According to DFT (PBE), BaSrZrPbO6 (Pmm2) has a V/N of 15.4 Å3/atom.
According to DFT (PBEsol), O$_{6}$SnTi$_{2}$ (C2) (under biaxial strain of -1% in the (001) plane) has a V/N of 18.2 Å3/atom.
At the DFT (r2SCAN) level, AsBaLi (P$\bar{6}$m2) (under biaxial strain of -1.2% in the (0001) plane) shows a V/N of 26.8 Å3/atom.
At the GFN1-xTB (tight binding) level, Ge3Si (C2/m) (+0.8% biaxial strain in the (100) plane) shows a V/N of 24.0 Å3/atom.
At the DFT (PBEsol) level, Cd$_{2}$Te$_{3}$Zn (P3m1) (under biaxial strain of -3.6% in the (0001) plane) shows a V/N of 30.8 Å3/atom.
According to DFT (PBEsol), B$_{2}$InN$_{4}$Y (R3m) has a V/N of 11.1 Å3/atom.
At the GFN1-xTB (tight binding) level, BP (Fmm2) shows a V/N of 16.1 Å3/atom. Experiment gives BP (F-43m) a volume of 11.77 Å³/atom (diffraction).
At the WC level, ILaO (P4/nmm) shows a V/N of 25.5 Å3/atom. Experiment gives ILaO (P4/nmm) a volume of 26.12 Å³/atom (diffraction).